Calculated properties

- rhombohedral Cd₂NF [#166]: PBEsol+D3(BJ) (remark: doubtful: it includes the strain energy of another functional's geometry) E_form -0.46 eV per atom
- cubic BaPtGe [#198], (001) slab, film thickness 10.3 Å: DFT (PBE) mean nearest-neighbour distance 2.677 angstrom, vertical distance between the film's topmost and bottommost nuclei 8.733 angstrom, minimum distance between any two atoms 2.407 angstrom
- hexagonal Re₂C [#194], Hᵢ (q = 0) center, 24 atoms/cell: r2SCAN+SOC density of electronic states g(E) within roughly 0.4 eV on either side of the Fermi level 0.232 states/eV per atom
- monoclinic NbW [#11], (001) slab, film thickness 15.9 Å: PET-MAD-S 1.6 (machine-learned potential) specific surface energy 2.86 J/m2
- full-Heusler FeCo₂In: DFT (PBEsol) a 5.884 angstrom; vs measured: a = 5.716 Å (diffraction)
- CdCl2-type CdBr₂ [#166], freestanding sheet, layer count 1: hybrid DFT (HSE06) electron affinity (EA) 3.52 eV
- β-PbO [#57], Ga_{Pb} center, 1/16 substitution: r2SCAN+rVV10 substitution energy 0.36 eV
- monoclinic BaTiO₃ [#6], Oᵢ (q = 0) center, -1% biaxial (001) strain, 30-atom supercell, elemental reference states: WC (remark: doubtful: it includes the strain energy of another functional's geometry) ΔEf 1.71 eV
- triclinic MnSb₂Se₄ [#2], V_{Mn} (q = 0) center (site 2 of 2), 28-atom cell, μi = μi(pure element): rVV10 (remark: not the ground state) ΔEf 0.56 eV
- AlCl₃, freestanding sheet: DFT (PBE) a 6.021 angstrom, vertical height h between the lowest and highest atoms 2.682 angstrom
- β-Mn2V2O7 [C2/m], neutral O vacancy (2-fold site), 33-atom cell, from the pure elements: RPBE (remark: not the ground state; doubtful: it includes the strain energy of another functional's geometry) ΔEf 3.94 eV
- trigonal HfSTe [#156], P_{S} center, 1/9 substitution: DFT (LDA) density of electronic states g(E) within roughly 0.4 eV on either side of the Fermi level 0.159 states/eV per atom
- monoclinic SnPb₂Se₂Te [#12], Al_{Sn} center, 1/5 substitution: DFT (PBEsol) (remark: doubtful) substitution energy -0.13 eV
- zincblende TiC, As_{C} center, 1/16 substitution: PW91 (remark: doubtful) total magnetic moment per cell 0.440 μB, largest local magnetic moment (spin contribution) 0.037 μB
- monoclinic ZrO₂: DFT (LDA) E_form -3.84 eV per atom; vs measured: formation enthalpy = -1101 kJ/mol (at 298.15 K)
- rhombohedral MgZn₃O₄ [#160], (112̄0) slab, film thickness 4.8 Å: SevenNet-0 (machine-learned potential) specific surface energy 1.01 J/m2